{"compound": "MoSTe", "space_group": "Cm, #8", "system": "atomically thin sheet, layer number N = 1", "method": "HSE06@PBE", "remark": "doubtful", "ionisation energy [eV]": 5.55}
{"compound": "Nb6AsP5", "space_group": "Imm2, #44", "method": "PBEsol", "E_form [eV per atom]": -1.04}
{"compound": "ilmenite-type NiTiO3", "system": "neutral nickel self-interstitial (Ni_i), 40 atoms per supercell, pure elements as reference", "method": "PBE", "remark": "doubtful", "E_f [eV]": 2.60}
{"compound": "Mg2SnSiN4", "space_group": "I-4, #82", "system": "neutral vacant silicon site (Va_Si), periodic cell with 32 atoms", "method": "PBE+D3(BJ)", "total spin magnetic moment of the cell [μ_B]": 4, "highest spin moment of any atom [μ_B]": 0.931}
{"compound": "AgLiCl2", "space_group": "R-3m", "system": "(10-10) surface, 8.6 Å film", "method": "PBEsol", "calculated band gap [eV]": 1.86}
{"compound": "Li3PS4", "space_group": "Fmm2, #42", "system": "substitutional silicon impurity at the phosphorus site (Si_P), (110) biaxial strain ε∥ = -0.75% (ordered-cell indexing), 1 of 4 sublattice sites", "method": "r2SCAN", "total spin magnetic moment of the cell [μ_B]": 0.934, "highest spin moment of any atom [μ_B]": 0.098}
{"compound": "Hg2ZnS2Se", "space_group": "P3m1, #156", "system": "(11-20) facet, 8.3 Å thin film", "method": "HSE06", "electron affinity (EA) [eV]": 4.42}
{"compound": "Ga2CS", "space_group": "R3m, #160", "method": "HSE06@PBE", "calculated lowest direct bandgap [eV]": 1.841}
{"compound": "TaNbAsP", "space_group": "Imm2", "system": "(010) surface, 6.8 Å film", "method": "PBEsol", "DOS within ~0.2 eV of EF [states/eV per atom]": 0.645}
{"compound": "Y2ScAlN4", "space_group": "R3m, #160", "system": "(11-20) facet, 8.2 Å thin film", "method": "PBE", "calculated lowest direct bandgap [eV]": 0.656}
{"compound": "LaB6", "space_group": "Pm-3m, #221", "method": "r2SCAN", "DOS within ~0.2 eV of EF [states/eV per atom]": 0.121}
{"compound": "CaBi2", "space_group": "Cmcm, #63", "system": "(001) facet, 4.5 Å thin film", "method": "PBEsol", "remark": "doubtful", "DOS within ~0.2 eV of EF [states/eV per atom]": 0.788}
{"compound": "ordered Ga0.75Al0.25N", "space_group": "P3m1, #156", "system": "(11-20) facet, 8.0 Å thin film", "expt.": "Ga0.75Al0.25N (alloy, P63mc): band gap = 3.95 eV (film, 106 nm, 300 K, spectroscopic ellipsometry)", "method": "PBE", "calculated lowest direct bandgap [eV]": 1.776}
{"compound": "SrH4O3", "space_group": "Pmc2_1, #26", "system": "atomically thin sheet, thickness of 2 layers", "method": "revPBE+D3(BJ)", "ionisation energy [eV]": 6.19}
{"compound": "MoPH", "space_group": "P-6m2, #187", "method": "PBE", "DOS within ~0.2 eV of EF [states/eV per atom]": 0.313}
{"compound": "KRbSn2O3", "space_group": "R-3m, #166", "system": "neutral vacant potassium site (Va_K), 28 atoms per supercell, pure elements as reference", "method": "PET-MAD-S 1.6 (machine-learned potential)", "E_f [eV]": 2.47}